Compound	Space group	Case	Functional	Remark	IP [eV]	experiment
monoclinic BiLiBr4	C2/m	2D sheet, 2-layer-thick film	PBEsol+D3(BJ)	-	6.95	-
cotunnite-type calcium hydride	Pnma	(010) facet, d_slab = 5.3 Å	PBEsol	-	4.31	-
rhombohedral GaInS2	R3m	2D sheet, 2-layer-thick film	PBE+D3(BJ)	doubtful	5.78	-
orthorhombic GaIn4P5	Imm2	(100) facet, d_slab = 8.2 Å	PBEsol+D3(BJ)	-	5.27	-
monoclinic MoWS4	Cm	2D sheet, 2-layer-thick film	PBE+rVV10L	doubtful	5.30	-
orthorhombic InSc3YN5	Imm2	(010) facet, d_slab = 9.2 Å	PBEsol	-	3.80	-
rhombohedral InScO3	R-3	(10-11) facet, d_slab = 13.2 Å	LDA	-	6.41	-
cubic cadmium oxide (CdO)	F-43m	(110) facet, d_slab = 9.1 Å	optB88-vdW	-	5.89	-
monoclinic Ge2BiSb3Te8	Pm	2D sheet, 1-layer	rev-vdW-DF2	doubtful	4.78	-
ZrTiO4	-	(001) film, about 8 Å thick ({001} on the underlying tetragonal axes)	PBE	-	6.20	-
orthorhombic germanium selenide	-	2D sheet, 5-layer-thick film	PBE	-	4.52	GeSe (orthorhombic (GeS-type, Pnma)): ionisation energy = 5.47 eV (photoemission)
TiCdCl6	-	2D sheet	PBEsol	-	7.77	-
trigonal Ga2NP	P3m1	(11-20) facet, d_slab = 7.1 Å	optB88-vdW	-	5.60	-
orthorhombic disilicon dinitride oxide (Si2N2O)	Cmc21	(110) facet, d_slab = 9.4 Å	PBE0@PBE	-	8.09	-
monoclinic Ga2AlInS6	Cm	(010) facet, d_slab = 7.4 Å	PW91	-	5.21	-
trigonal AlGa5N6	P31m	(10-10) facet, d_slab = 14.3 Å	PBEsol+D3(BJ)	-	5.85	-
orthorhombic tridymite (silica)	C2221	(110) facet, d_slab = 4.4 Å	PBEsol	-	8.39	SiO2 (amorphous): ionisation energy = 9.4 eV
trigonal WSTe	P-3m1	2D sheet, 2-layer-thick film	r2SCAN	-	3.65	-
magnesium oxide (MgO)	-	(110) facet, d_slab = 4.5 Å	PBEsol	-	4.47	MgO (Fm-3m): ionisation energy = 9.1 eV (UPS)
monoclinic Zn4CaSrP4	C2/m	(010) facet, d_slab = 6.0 Å	r2SCAN+D3(BJ)-ATM	-	4.18	-
hexagonal rubidium manganese bromide (RbMnBr3)	P63/mmc	(10-10) facet, d_slab = 13.2 Å	PBE	-	4.67	-
hexagonal boron nitride (BN)	P-6m2	2D sheet, 3-layer-thick film	LDA	-	6.12	-
rhombohedral HgCdSSe	R3m	(11-20) facet, d_slab = 8.4 Å	HSEsol	-	6.18	-
tetragonal strontium titanate	-	(100) facet, d_slab = 8.2 Å	PBE	-	6.13	SrTiO3 (cubic perovskite, Pm-3m): ionisation energy = 7.5 eV ((001) face, photoelectron spectroscopy)
rhombohedral ScSbSeTe2	R3m	2D sheet, 1-layer	LAK	doubtful	5.20	-
rhombohedral InSbSeTe2	R3m	2D sheet, 2-layer-thick film	HSE03	doubtful	4.46	-
CdI2-type magnesium bromide	-	2D sheet, 1-layer	PBEsol+D3(BJ)	-	7.15	-
monoclinic Sn2SSe3	Pm	2D sheet, 3-layer-thick film	HSE06	doubtful	6.60	-
GaAlAs2	-	(11-20) film, about 10 Å thick ({110} on the underlying cubic axes), with Sb for the outermost As	PBE	-	4.60	-
lead iodide (PbI2)	-	2D sheet	r2SCAN	-	6.70	-
As4S3Se3	Cm	sheet, 2 layers	PBE0@PBE	doubtful	5.74	-
monoclinic Ge4S2SeTe	Pm	2D sheet, 1-layer	HSE06@PBE	-	4.60	-